Calculated properties

Compound & Symmetry & Theory & Remark & ΔE_f [eV per atom] & experiment \\
\hline
Pt6Co5Fe & Cmmm & DFT-PBE & - & -0.11 & - \\
Sn3S5Se & P3m1 & PET-OMat-S+D3(BJ) (machine-learned potential) & - & -0.51 & - \\
YScN2 & P4/mmm & DFT-PBE & - & -1.74 & - \\
In2NSb & R3m & DFT-PBEsol & - & 0.28 & - \\
C15 Cr2Ta & - & MACE-MPA-0 (machine-learned potential) & - & -0.13 & formation enthalpy -26.99 kJ/mol (298 K, heat capacity combined with earlier thermochemical measurements) \\
TiAl2SrO6 & P4/mmm & DFT-PBEsol & - & -2.70 & - \\
InLi4H4 & I4/m & PET-OMat-S (machine-learned potential) & - & -0.24 & - \\
Y4SbO4Cl & C2/m & SevenNet-l3i5 (machine-learned potential) & - & -2.90 & - \\
V2Nb2CN3 & Cmmm & PET-MAD-S 1.6 (machine-learned potential) & - & -1.03 & - \\
AlTi3O6 & R3 & DFT-PBEsol & - & -2.99 & - \\
Sc5BN6 & R32 & MACE-MPA-0 (machine-learned potential) & - & -1.52 & - \\
CO2 & P6322 & DFT-PBE & doubtful: it includes the strain energy of another functional's geometry & -0.65 & - \\